| crystal | symmetry | system | observed | theory | calculated Eg [eV] |
|---|---|---|---|---|---|
| monoclinic disilver carbonate | - | - | band gap 2.36 eV (monoclinic, powder, UV-vis diffuse reflectance) | PBEsol | 0.46 |
| Sr2AlBiO6 | P4/mmm | on the lattice of Sr2ScBiO6 | - | PBE | 0.00 |
| InSb (indium monoantimonide) | - | cell parameters taken from GaSb | unstrained InSb (F-43m): band gap 0.16 eV | HSE06 | 1.18 |
| HfGeSi4N8 | R3m | - | - | PBE0@PBE | 3.59 |
| ZnBi2SnO6 | R3 | +0.5% [11-20] uniaxial strain | - | PBEsol | 2.99 |
| Cd2SnGeO6 | R3 | cell parameters taken from Zn2SnGeO6 | - | HSE06 | 3.00 |
| B2 lead monotelluride | - | cell parameters taken from InTe | unstrained PbTe (phase not stated): band gap 0.31 eV (300 K, at L point) | r2SCAN | 0.00 |
| Ga3AlSb4 | P3m1 | shear strain of +2.25% between the [1-100] and [11-20] directions | - | PBE | 0.00 |
| OsSnO | Pmn2_1 | ε_biax = +2.4% in the (001) plane | - | r2SCAN | 0.81 |
| HfWS3Se | P3m1 | - | - | PBE+D3(BJ) | 0.00 |
| TaVN2 | P-6m2 | ordered P-6m2 structure with 100% unlike-atom pairs | - | SCAN | 0.00 |
| CdI2 (cadmium diiodide) | - | 2D slab, biaxially strained in plane by -1% | - | GLLB-SC | 3.81 |